Simulation summary

compound & symmetry & system & method & remark & result & lab value \\
\hline
BaAu2SnSb & I-4m2 & neutral Sb-on-Sn antisite, 25-atom cell, from the pure elements & r²SCAN+SOC & doubtful: it includes the strain energy of another functional's geometry & defect formation energy 0.1 eV & - \\
Ag1 O5 Se2 & P-1 & neutral V_O center (site 5 of 5), 32-atom supercell & rVV10 & - & average outward relaxation of the first-neighbor shell around the defect -0.287 angstrom; largest host-atom relaxation distance 0.336 angstrom & - \\
Rb2In2SeS3 & Pm & - & MN15 & doubtful: it includes the strain energy of another functional's geometry & formation energy referenced to the R-3m phases of RbInS2 and RbInSe2 7.933 meV/atom & - \\
zirconium tin sulfide (ZrSnS4) & - & neutral V_Zr center in a sheet, 36-atom supercell & HSE & doubtful & E_vac − E_CBM 4.8 eV & - \\
Li2ZrO3 (lithium zirconate) & Cmmm & (010) face, 19.0 Å slab & SevenNet-0+D3(BJ) (machine-learned potential) & - & surface energy 0.9 J/m^2 & - \\
AmOCl (americium oxychloride) & P4/nmm & (100) face, 5.9 Å slab & r²SCAN & - & net spin moment 2.0 μ_B/atom & - \\
SrI2 (strontium iodide) & Pbca & Cl_I center (3-fold site), 1/16 substitution & r²SCAN & - & substitution energy -0.9 eV & - \\
scheelite-type ScVO4 & I41/a & Zn substituting for Sc, 1 in 10 & HSE & - & calculated maximum bandgap in the neighbourhood of the Fermi energy 3.784 eV; calculated energy of the lowest unoccupied state relative to the highest occupied state 0.000 eV; net magnetic moment of the simulation cell (spin only) 1 Bohr magnetons; largest on-site spin moment 0.050 Bohr magnetons & undoped ScVO4 (I41/amd): optical gap = 3.49 eV (77 K, lowest band of the luminescence excitation spectrum) \\
Sc3RhIn3Sn2 intermetallic & P31m & neutral Rh_Sc center, 27-atom supercell & r²SCAN+rVV10 & - & density of electronic states g(E) within roughly 0.4 eV on either side of the Fermi level 0.376 states/eV per atom & - \\
Mn3Si (trimanganese silicide) & Pmmn & - & PBEsol+DMFT & - & largest lasting magnetic moment of any d shell in the paramagnetic regime 1.103 Bohr magnetons; largest instantaneous d-shell magnetic moment 2.237 Bohr magnetons; quasi-particle mass in units of the bare band mass 2.218 & - \\
lanthanum zinc arsenide (LaZn2As2) & - & film, in (10-11) orientation,, thickness ≈ 10 Å, indices referred to the ordered cell, Mg substituted for the outermost Zn & HSE & - & density of electronic states g(E) within roughly 0.2 eV on either side of the Fermi level 0.359 states/eV per atom & - \\
TiW2Mn intermetallic & F-43m & (110) face, 8.6 Å slab & GGA-PBEsol & - & surface energy 3.1 J/m^2 & - \\
Al2 Ga3 N2 P3 & Cm & neutral V_Ga center (site 1 of 3), 30-atom supercell & GGA-PBEsol & doubtful: the moment doesn't fit the electron count, so bands are partly filled on this k-mesh & net magnetic moment of the simulation cell (spin only) 0.618 Bohr magnetons; largest on-site spin moment 0.158 Bohr magnetons & - \\
BaPt2Cu2Au intermetallic & Cccm & - & DFT-LDA & - & formation enthalpy -0.3 eV per atom & - \\
lanthanum yttrium phosphide (LaY4P5) & Immm & (010) face, 11.4 Å slab & r²SCAN+SOC & - & work function 3.9 eV & - \\
ordered Cd0.8Zn0.2Se0.4Te0.6 & R3m & - & GGA-PBEsol & - & volume 30 Å^3/atom & - \\